[r²SCAN+rVV10] Cl3 O1 Ta1 (space group No. 136): magnetic moment = 0.0 μB/atom
[r2SCAN] Nb3 O1 Zr1 (space group No. 129): calculated density = 8.13 g/cc, decomposition energy (negative if stable) = 82 meV atom⁻¹, cohesive energy per atom = 6.65 eV atom⁻¹, density of states at the Fermi energy = 0.90 per eV per atom
[HSE06+D3] O1 Sb1 Se2 Sm1 (space group No. 62) (remark: 4f moments left out): magnetic moment = 0.0 μB/atom
[r²SCANh] CsCdAuTe2 (space group Cccm): magnetic moment = 0.0 μB/atom
[r²SCAN+D4] O8 Se1 Te3 (space group No. 2): volume = 15 Å³ per atom [experimental value: volume = 14.64 Å³/atom (diffraction)]
[r2SCAN] Au7 N3 Pd2 V6 (space group No. 164): volume = 14 Å³ per atom
[r2SCAN] Ca1 Ge2 Ru1 Tc1 (space group No. 119): volume = 18 Å³ per atom
[r2SCAN] Al1 In1 O3 (space group No. 62): bulk modulus = 220 GPa
[PBEsol, with HSE06's band energies] 3C-silicon carbide (space group No. 216): acoustic-phonon resistivity share ρac/ρ for electrons (nearest 5%) = 50 %, τm (electrons) = 380 fs, electron mobility μe along the most favorable axis, from full electron–phonon matrix elements = 2300 cm2/V·s, magnitude of the thermoelectric power α for electron doping of 10¹⁸ cm⁻³ within that model = 390 uV/K, electron density-of-states effective mass (HSE06) = 0.66 m_e, μ(m*_DOS/m0)^(3/2) for electrons = 1200 cm2/V·s
[r2SCAN] Ga1 Sn2 Ta5 (space group No. 140), (321) facet: work function Φ = 4.5 eV
[HSE06 with spin-orbit coupling where it matters, averaged at 300 K, over all directions] Sb1 Se2 Tl1 (space group No. 15), carriers: both: average hole effective mass (HSE06) = 0.42 m_e
[isotropic Eliashberg theory in r²SCAN] Zn1 Zr3 (space group No. 123), spin-orbit: if heavy: r2SCAN-based isotropic Migdal–Eliashberg critical temperature corrected for spin-orbit interaction where applicable = 4.2 K
[r²SCAN+rVV10] Dy1 Na1 S2 (space group No. 166), (10-14) facet: γ_surf = 0.6 J/m^2
[Boltzmann equation in r²SCAN] 4H-GaN (space group P63mc), temperature: 300: Tr(κL)/3 (r2SCAN, T = 300 K) = 177.2 W m-1 K-1, worst-direction phonon thermal conductivity kph at 300 K (Boltzmann transport, r2SCAN) = 162.89 W m-1 K-1, ratio of maximum to minimum directional lattice thermal conductivity at 300 K from the Boltzmann transport equation with the r2SCAN functional = 1.13, average frequency-normalised phonon linewidth at 300 K (Boltzmann transport, r2SCAN) = 0.16 %, relative coherence contribution to the lattice thermal conductivity at 300 K (BTE, r2SCAN) = 0.08 % [experimental value: GaN (hexagonal, P63mc): thermal conductivity = 210 W/(m K)]
[Boltzmann equation in r²SCAN] beryllium telluride (BeTe) (space group No. 186): relative coherence contribution to the lattice thermal conductivity at 300 K (BTE, r2SCAN) = 0.26 %, ratio of maximum to minimum directional lattice thermal conductivity at 300 K from the Boltzmann transport equation with the r2SCAN functional = 1.59, worst-direction phonon thermal conductivity kph at 300 K (Boltzmann transport, r2SCAN) = 37.00 W m-1 K-1, average frequency-normalised phonon linewidth at 300 K (Boltzmann transport, r2SCAN) = 0.23 %, Tr(κL)/3 (r2SCAN, T = 300 K) = 51.6 W m-1 K-1
[HSE06] LaAlTeO6 (space group P-6c2): computed electronic band gap = 5.5 eV